With rVV10, we obtain for TaWS₂Se₂ [#156] (+2% isotropic strain within the (0001) plane) a lowest optical phonon frequency at Γ (imaginary shown as negative) of 18.74 cm^-1. With GGA-PBEsol, we obtain for Sr₂AuP [#160] an average volume per atom of 30.4 Å³ per atom. With PET-OMat-S (machine-learned potential), we obtain for chalcopyrite silver thiogallate (-3% isotropic strain within the (110) plane) a lowest optical phonon frequency at Γ (imaginary shown as negative) of 23.92 cm^-1. Calculations on AgPSe [#62] with PET-MAD-S 1.6 (machine-learned potential) yield a formation energy from the elements of -0.09 eV/atom. Calculations on La₃Ni₂ [#69] with rev-vdW-DF2 yield a mean density of states in a window of roughly ±0.4 eV centred on EF of 1.180 states/eV per atom. Calculations on BaSrCrTaO6 [F-43m] (at 8 GPa) with PBEsol+DMFT (remark: not the ground state) yield a largest persistent d-electron local moment in the paramagnet of 2.875 μB and a maximum instantaneous local moment of a d shell of 3.030 μB. With v2-sregTM, we obtain for wurtzite zinc selenide [#186] ((11-20) plane strained biaxially by +2%, remaining dimensions unchanged) a calculated bandgap energy of 1.47 eV. Experimentally, unstrained ZnSe (wurtzite, P63mc) has a band gap of 2.8 eV (0 K, direct). With AM05, we obtain for Zr6Si2P [P-62m] an average volume per atom of 18.8 Å³ per atom. Calculations on AgZrPd₂ [#123] (at the lattice parameters of MgZrPd₂) with HSE yield a mean density of states in a window of roughly ±0.2 eV centred on EF of 0.480 states/eV per atom and an average Fermi velocity of 5.348 10⁵ m/s. With SevenNet-l3i5 (machine-learned potential), we obtain for Lu₂ScSn₃O₆ [#12] an average volume per atom of 16.0 Å³ per atom. Calculations on ordered Fr₂Se₀.₅S₂.₅ [#8] with rMS-RPBEl yield an average volume per atom of 43.2 Å³ per atom. With HSE, we obtain for BaSiP₂O₈ [#12] (under 6 GPa pressure) a calculated lowest direct bandgap of 7.805 eV. With r2SCANh, we obtain for rhombohedral potassium niobate (shear strain of +4.5% between the [11-20] and [1-100] directions) a calculated lowest direct bandgap of 4.223 eV, a ΔE vs. the undeformed cell of 6.147 meV/atom and a shear stress τ of 3.494 GPa. With HSE, we obtain for Zr₂GeN [#194] an elastic stiffness constant C33 of 287.5 GPa, an elastic stiffness constant C44 of 127.1 GPa, a Poisson's ratio (Hill) of 0.286, an aggregate compressional wave velocity VP of 6.306 km s⁻¹, a vt (polycrystal) of 3.450 km s⁻¹ and a Debye characteristic temperature from elastic data of 457.9 K. Calculations on GePbSi2C3Sn [Cm] with GGA-PBEsol yield a mean density of states in a window of roughly ±0.2 eV centred on EF of 0.109 states/eV per atom. Calculations on arsenopyrite-type RuAsS with B1WC yield a calculated bandgap energy of 1.71 eV. As measured, it has an optical gap of 1.2 eV (arsenopyrite type, 298 K, approximate, diffuse reflectance). Calculations on H2Sn2SOI2 [Cm] with r²SCAN yield a relative permittivity εr (electronic contribution, averaged over directions) of 5.713 and a mean long-wavelength refractive index of 2.390. Calculations on Pb₄SnSTe₄ [#166] (+2% isotropic strain within the (10-10) plane) with r²SCAN (remark: without LO-TO splitting) yield a highest Γ-point phonon frequency of 181 cm^-1. Calculations on C15 NbCo₂ [#227] with SevenNet-0 (machine-learned potential) yield an average volume per atom of 12.8 Å³ per atom. Measurements on NbCo2 (Fd-3m) find a volume of 12.95 Å³/atom (diffraction). With rev-vdW-DF2, we obtain for YZr2N3 [I4/mmm] an average volume per atom of 12.7 Å³ per atom. Calculations on orthorhombic tungsten(VI) oxide [#60] (under 3 GPa pressure) with r²SCAN yield an average volume per atom of 12.8 Å³ per atom. As measured, WO3 (P21/c) at ambient pressure has a volume of 13.22 Å³/atom (diffraction). Calculations on Li₂H₄O₂BrI [#25] with r²SCAN yield an average volume per atom of 14.2 Å³ per atom. With r²SCAN, we obtain for TaWV2Ge2 [P4mm] (remark: without LO-TO splitting) a highest Γ-point phonon frequency of 333 cm^-1. Calculations on calcium zirconate [#167] with r2SCAN+D3(BJ) yield an average volume per atom of 13.0 Å³ per atom. In experiments on CaZrO3 (Pm-3m), the volume is 12.99 Å³/atom (diffraction).